Fe₁₁CuAl₂₂ (P4/mmm); r2SCAN meta-GGA; formation energy: -0.25 eV/atom
Sr₂CuTaO₆ (Fm3̄m); HSE06 hybrid DFT; calculated bandgap: 2.47 eV
CO2 (I-42d), compare: structure; DFT-LDA; DFT-LDA atomic volume: 7.35 Å^3/atom; LDA-calculated formation enthalpy ΔHf at 0 K: -1.285 eV/atom [expt.: CO2 (Pa-3): volume 14.82 Å³/atom (150 K, diffraction)]
Ba₃SrCa₄Si₄ (Pm); r2SCAN meta-GGA; volume: 32.4 Å^3/atom
TiAs (Fm3̄m); r2SCAN+rVV10; bulk modulus B: 122 GPa
WMoO₅ (P1̄); r2SCAN+rVV10; volume: 11.4 Å^3/atom
eta-Fe₅Si₃; PBEsol+DMFT at 600 K with a fixed double counting; DMFT magnetic-ion character of the band-edge states (lesser of the two edge values, 0 if there is no gap or a broad band defines it): 0.00 %; average long-lived magnetic moment of the Fe atoms from DMFT: 0.98 μB
Ca₂TaWO₆ (P2₁/c), (112) face; r2SCAN meta-GGA; γ_surf: 1.38 J m⁻²
γ-CuI (F4̄3m); r2SCAN meta-GGA; calculated Eg (direct): 1.67 eV [expt.: band gap 2.95 eV]
TiCu₂Au (Pmmn); r2SCAN meta-GGA; formation energy: -0.22 eV/atom
Ag₄ZnS₃ (P2₁); r2SCAN+rVV10; mass density: 6.56 g/cm3; E_compound − E_competing phases: 24 meV per atom; cohesive energy: 3.25 eV/atom
SrFe₂Si₂ (I4/mmm); r2SCAN meta-GGA; formation energy: -0.26 eV/atom
Ti₃Fe₃BeSi₂ (P6̄2m); r2SCAN meta-GGA; formation energy: -0.50 eV/atom
Rh₂WSn (Pmmn); r2SCAN meta-GGA; formation energy: -0.06 eV/atom
Zn₂Nb₂Se₅ (C2/m); r2SCAN+rVV10; volume: 21.1 Å^3/atom
Ti3Cu3Sb4 (P-3m1); PET-MAD, harmonic, on a structure that the potential relaxed and DFT didn't; MLIP-predicted lowest ω_opt(Γ) (< 0 if imaginary): 9 cm-1; maximum phonon frequency at Γ from a machine-learned interatomic potential (no NAC): 252 cm-1; minimum phonon frequency over cell-doubling q-points with a machine-learned interatomic potential (negative values denote imaginary frequencies): 4 cm-1; most negative phonon frequency (MLIP, 0 if no imaginary modes): 0 cm-1; highest phonon frequency from a machine-learned interatomic potential: 252 cm-1; mean phonon frequency ⟨ω⟩ (MLIP): 154 cm-1
Sc₃Si₂ (P4/mbm); r2SCAN meta-GGA (remark: the magnetic order is undecided); site magnetic moment (max.): 0.14 μB; saturation magnetic polarisation Js: 0.07 T; abs((N_↑ − N_↓)/(N_↑ + N_↓)) at EF: 9 %; energy of the lowest non-ferromagnetic order relative to the ferromagnetic state: 2.1 meV per magnetic atom
TlPr₂MnTe₅ (P2/c); r2SCAN meta-GGA (remark: 4f moments left out); magnetic moment: 0.00 μB per atom
Ti₂Si₂O₇ (C2/m); HSE06 hybrid DFT; calculated Eg (direct): 3.18 eV; mass density: 3.62 g/cm3; E_compound − E_competing phases: 22 meV per atom
LiRh₂Al (Fm3̄m), (110) face; r2SCAN meta-GGA; γ_surf: 1.93 J m⁻²
Ruddlesden-Popper Sr₂TiO₄; r2SCAN meta-GGA; calculated Eg (direct): 2.60 eV
MgMn₂MoO₆ (Ibca); r2SCAN+U; mass density: 4.86 g/cm3; E_compound − E_competing phases: 32 meV per atom
BaGa₂TiO₆ (R3m); r2SCAN meta-GGA; mass density: 6.05 g/cm3; E_compound − E_competing phases: 26 meV per atom; cohesive energy: 5.67 eV/atom
TbInZrS₅ (Pnma); r2SCAN+rVV10; volume: 21.9 Å^3/atom